Formula, Symmetry, Case, Method, Remark, Result, measured
hafnium zirconium niobium nitride HfZr2NbN4, I-4m2, -, SevenNet-l3i5 (machine-learned potential), -, V/N 11.8 Å³ per atom, -
zinc-blende InAs, F-43m, -, PBE, -, polycrystalline shear modulus in the Voigt-Reuss-Hill approximation 25.23 GPa; isotropic Young's modulus in the Voigt–Reuss–Hill (VRH) scheme 64.49 GPa; C11 70.60 GPa; C12 37.31 GPa; C44 33.35 GPa; isotropic Poisson ratio (VRH) 0.278, "shear modulus 28 GPa, Young's modulus 76 GPa (polycrystal), C11 83.3 GPa (cubic ZnS structure), C12 45.3 GPa (cubic, 298 K), C44 39.6 GPa, Poisson's ratio 0.28 (polycrystal)"
face-centered cubic Ti, -, -, PET-OMAD-S (machine-learned potential), -, C11 87.37 GPa; C12 103.5 GPa; C44 50.33 GPa; maximum zone-centre vibrational frequency of the computational cell 190.2 cm⁻¹, -
Bi2O2Se, I4/mmm, +0.75% biaxial strain in the (001) plane, HSE06@PBE, -, calculated minimum direct band gap 2.162 eV, -
Au-In-Sn compound AuIn2Sn, P-6m2, on the lattice of AuAg2Sn, PBE, doubtful, ⟨vF⟩ 10.70 10⁵ m/s, -
hcp Re, -, -, vdW-DF-C09, -, lowest q = 0 optical phonon frequency ν_opt (minus sign if imaginary) 111.6 cm⁻¹, -
c-BN, -, -, GFN1-xTB (tight binding), -, polycrystalline shear modulus in the Voigt-Reuss-Hill approximation 359.4 GPa; isotropic Young's modulus in the Voigt–Reuss–Hill (VRH) scheme 824.7 GPa; C11 752.0 GPa; C12 208.6 GPa; C44 433.4 GPa; isotropic Poisson ratio (VRH) 0.147, "shear modulus 409 GPa (cubic), Young's modulus 890 GPa (cubic, polycrystal, sintered single-phase compact), C11 820 GPa, C12 190 GPa (cubic (c-BN)), C44 480 GPa (cubic), Poisson's ratio 0.15 (cubic)"
zinc-blende ZnSe, F-43m, -1.6% biaxial strain in the (001) plane, PBE+D3, -, V/N 22.4 Å³ per atom, unstrained ZnSe (F-43m): volume 22.55 Å³/atom (diffraction)
L21 HfNi2Al, -, -, PBEsol, -, crystallographic density Dx 9.846 g/cm^3; average nearest-neighbour interatomic distance 2.605 Å; lattice parameter a 6.017 Å; mean bond length between the Ni site and its 8 nearest neighbours 2.605 Å, a = 6.081 Å (Cu2MnAl type)
Ag-Cu-In compound Ag2CuIn, P-6m2, -, PET-OMAD-S (machine-learned potential), -, K0 95 GPa, -
vanadium zirconium nitride VZr2N3, P-3m1, -, PBEsol, doubtful, lowest q = 0 optical phonon frequency ν_opt (minus sign if imaginary) 151.4 cm⁻¹, -
Ti2CuAl, P4/mmm, -, PBEsol, -, lowest q = 0 optical phonon frequency ν_opt (minus sign if imaginary) 167.3 cm⁻¹, -
perovskite KVF3, Pm-3m, -, r²SCAN, not the ground state, net magnetic moment μ 0.60 μB/atom, -
ZrAg2Zn, Fm-3m, -, r²SCAN+rVV10, -, V/N 17.4 Å³ per atom, -
Al2PAs, P3m1, -1.2% biaxial strain in the (11-20) plane, r²SCAN, -, "harmonic mean of the directional hole effective masses 0.370 m₀; strain energy 3.365 meV/atom; average in-plane normal stress (+ tensile, − compressive) -2.066 GPa", -
Ca-Mg compound CaMg2, P6/mmm, -, MACE-MPA-0 (machine-learned potential), -, enthalpy of formation -0.04 eV per atom, "CaMg2 (Laves phase, P63/mmc): formation enthalpy -40.2 kJ/mol (298 K, Sn solution calorimetry)"
dolomite CaMgC2O6, R-3, at 9 GPa, PET-MAD-S 1.6 (machine-learned potential), -, "isotropic average of the lattice thermal conductivity tensor at 300 K 7.659 W/m-K; lattice thermal conductivity perpendicular to the c axis at 300 K 7.950 W/m-K; κL along the c axis at 300 K 7.078 W/m-K; κl,avg (300 K, no isotope scattering) 7.707 W/m-K", "CaMgC2O6 (dolomite, R-3) at ambient pressure: thermal conductivity 5.5 W/(m K), thermal conductivity 4.7 W/(m K) (single crystal, in the basal plane, 298 K), thermal conductivity 4.3 W/(m K) (single crystal, along c, 298 K)"
W-Ta-Al compound WTaAl2, P4/mmm, -, PBEsol, without LO-TO splitting, top zone-centre optical mode 327 cm⁻¹, -
Ti-Mo compound TiMo3, P2/m, -, PBEsol, -, bulk resistivity at room temperature 10.2 μΩ-cm, -
antifluorite Na2Te, -, at 2 GPa, HSE06, -, calculated VBM–CBM gap 3.13 eV, -
B2 ScRu, -, -, PET-OMAD-S (machine-learned potential), without LO-TO splitting, top zone-centre optical mode 215 cm⁻¹, -
hafnium titanium boride Hf3TiB8, P6/mmm, -, MS2, doubtful: it includes the strain energy of another functional's geometry, ΔH_mix relative to TiB2 (P6/mmm) and HfB2 (P6/mmm) 14.28 meV/atom, -
zircon-type LuVO4, -, -, LDA, -, enthalpy of formation -3.31 eV per atom, -
YCd, Pm-3m, -, PBEsol, -, K0 64 GPa, -